{"compound": "trigonal PrAgBr₄", "space_group": "P3, #143", "method": "r2SCAN+rVV10", "volume per atom [A^3/atom]": 26.8}
{"compound": "Na2TiO3", "space_group": "Imm2", "method": "HSE", "volume per atom [A^3/atom]": 11.9}
{"compound": "Fr2HfCl6", "space_group": "Fm-3m", "method": "r²SCAN", "volume per atom [A^3/atom]": 33.6}
{"compound": "rhombohedral RuOs₃Si₄", "space_group": "R3, #146", "method": "r²SCAN", "volume per atom [A^3/atom]": 13.3}
{"compound": "tetragonal ZnPd(CN)₄", "space_group": "I4̄m2, #119", "method": "r²SCAN", "volume per atom [A^3/atom]": 18.4}
{"compound": "tetragonal ZrMo₂C", "space_group": "I4/mmm, #139", "method": "r²SCAN", "volume per atom [A^3/atom]": 14.8}
{"compound": "tetragonal RhPd₂H₂", "space_group": "I4/mmm, #139", "method": "r²SCAN", "volume per atom [A^3/atom]": 9.8}
{"compound": "hexagonal Hf₃N₂S", "space_group": "P6̄m2, #187", "method": "r²SCAN", "volume per atom [A^3/atom]": 13.3}
{"compound": "hexagonal RbBaLaBr₆", "space_group": "P6̄, #174", "system": "no spin", "method": "r2SCAN+rVV10", "volume per atom [A^3/atom]": 31.8}
{"compound": "Tl4PbI6", "space_group": "P4/mnc", "lab value": "Tl4PbI6 (Pbam): volume = 39.36 Å³/atom (diffraction)", "method": "r2SCAN+rVV10", "volume per atom [A^3/atom]": 38.5}
{"compound": "cubic YPtBi", "space_group": "F4̄3m, #216", "method": "r²SCAN", "volume per atom [A^3/atom]": 25.1}
{"compound": "monoclinic Pt₇Sn₃Se₁₂", "space_group": "Pm, #6", "method": "r²SCAN", "volume per atom [A^3/atom]": 24.3}